Calculated properties

trigonal tellurium in No. 154, (0001) biaxial strain, ε = -2.25%
functional: vdW-DF2
remark: doubtful: it relaxed to a cell whose proportions differ from the given one's by over 8%; without LO-TO splitting
highest zone-center phonon frequency: 127 cm⁻¹
measured: unstrained Te (P3221): highest zone-centre phonon = 141 cm⁻¹ (Raman at room temperature)

monoclinic Li₂TaNbO₆ in No. 5, +0.5% strain applied along the [001] axis
functional: PBEsol
energy relative to the unstrained cell: -0.012 meV/atom
uniaxial stress, positive in tension: 0.484 GPa

Sr3ZrHfTiO9 in Amm2, -0.75% biaxial strain in the (100) plane
functional: r2SCAN
longest distance from Ti to its first shell of neighbours: 2.041 Å
strain normal to the (100) plane: 0.432 %

Ga5InN6 in P4/mmm
functional: PET-MAD-S 1.6 (machine-learned potential)
bulk modulus: 233 GPa

double perovskite Cs₂InSbBr₆, (111) biaxial strain, ε = -2%
functional: PBE
volume: 41.2 Å³ per atom

monoclinic Cu₇GeO₈ in No. 8
functional: PBE
density of states within about 0.4 eV of the Fermi level: 0.557 states/eV per atom

hexagonal NbRu₄MoC₆ in No. 187, +1.5% strain applied along the [0001] axis
functional: PBEsol
density of states within about 0.4 eV of the Fermi level: 0.520 states/eV per atom
energy relative to the unstrained cell: 4.677 meV/atom
uniaxial stress, positive in tension: 9.832 GPa

orthorhombic lithium iron nitride in No. 72, under 12 GPa pressure
functional: PBE
density of states within about 0.4 eV of the Fermi level: 0.355 states/eV per atom
spin polarisation near the Fermi level: -30.05 %
largest spin moment on one atom: 0.548 μB

rhombohedral BiSbSe₂Te in No. 160
functional: PBE+D3(BJ)
shear modulus (Hill average): 25.16 GPa
Young's modulus (Hill average): 62.37 GPa
elastic constant C11: 86.34 GPa
elastic constant C12: 22.07 GPa
elastic constant C13: 26.35 GPa
elastic constant C33: 48.52 GPa

zinc-blende SiGe in F-43m
functional: r2SCAN+SOC
remark: doubtful: it includes the strain energy of another functional's geometry
formation energy: 0.02 eV per atom

cubic Li₂CdGe in No. 225
functional: PET-MAD-S 1.6 (machine-learned potential)
lowest optical phonon at the zone centre (negative if imaginary): 84.69 cm⁻¹

Cd2FeClBr5 in P3m1, on the lattice of Mg2FeClBr5
functional: rVV10
net magnetic moment: 0.44 μB per atom